## C40 tantalum disilicide (space group P6_422, no. 181), -3% uniaxial deformation along [1-100]
r²SCAN results
DOS near EF (about ±0.2 eV): 0.345 states/eV per atom
strain energy: 16.25 meV per atom
axial stress under uniaxial loading (tensile positive): -12.26 GPa

## perovskite caesium cadmium fluoride, [001], [110] shear strain component = +3.6%
PBE results
mean nearest-neighbor separation: 2.460 Å
d_min(F–first shell): 2.280 Å
longest F–neighbour distance in the first coordination sphere: 2.280 Å

## monoclinic ordered HfSnS3.5Se0.5 (space group Cm, no. 8), +2% uniaxial deformation along [001]
r²SCAN results
a-axis lattice constant: 12.83 Å
b: 7.360 Å
cell parameter along the c axis: 7.506 Å
crystal density: 5.157 g/cm^3
mean nearest-neighbor separation: 2.563 Å
d_min(S–first shell): 2.518 Å

## hexagonal tungsten vanadium selenide (WVSe4) (space group P-6m2, no. 187)
r²SCAN results
magnetic moment per atom: 0.16 μB/atom

## AuFeTe2 (space group P-3m1)
LDA (VWN) results
DOS near EF (about ±0.4 eV): 0.881 states/eV per atom
largest local spin magnetic moment μ_spin: 1.049 Bohr magnetons

## rhombohedral ordered GaTe0.5Se0.5 (space group R3m, no. 160)
LDA results
remark: without LO-TO splitting
top zone-centre optical mode: 299 1/cm

## monoclinic GeN4Si2 (space group Pm, no. 6)
PET-OMat-S (machine-learned potential) results
volume: 11.3 Å³ per atom

## orthorhombic lead tin tantalum oxide (Pb4Sn2Ta2O13) (space group Imm2, no. 44)
optB88-vdW results
directionally averaged hole effective mass (harmonic mean): 1.355 m0

## hexagonal carborundum (space group P-6m2, no. 187)
PBEsol results
volume: 9.0 Å³ per atom
lab value: SiC (R3m): volume = 10.33 Å³/atom (diffraction)

## trigonal Cd6S5Se (space group P-3m1, no. 164)
PBE results
remark: doubtful: it includes the strain energy of another functional's geometry
formation enthalpy: -0.50 eV per atom

## L10 FeNi (space group P4/mmm, no. 123), under 3 GPa
PBEsol results
DOS near EF (about ±0.2 eV): 0.625 states/eV per atom
mean carrier speed at the Fermi energy: 4.493 10⁵ m/s
degree of spin polarisation around EF: -25.86 %
largest local spin magnetic moment μ_spin: 2.480 Bohr magnetons
lab value: FeNi (alloy, Fm-3m) at ambient pressure: ordered moment = 2.6 μB (for Fe, neutron diffuse scattering)

## γ′-tetrairon mononitride, AFM stacking of FM (111) layers
PBEsol results
magnetic moment per atom: 0.00 μB/atom
lab value: Fe4N (Pm-3m): saturation moment per atom = 1.78 μB (0 K, absolute saturation)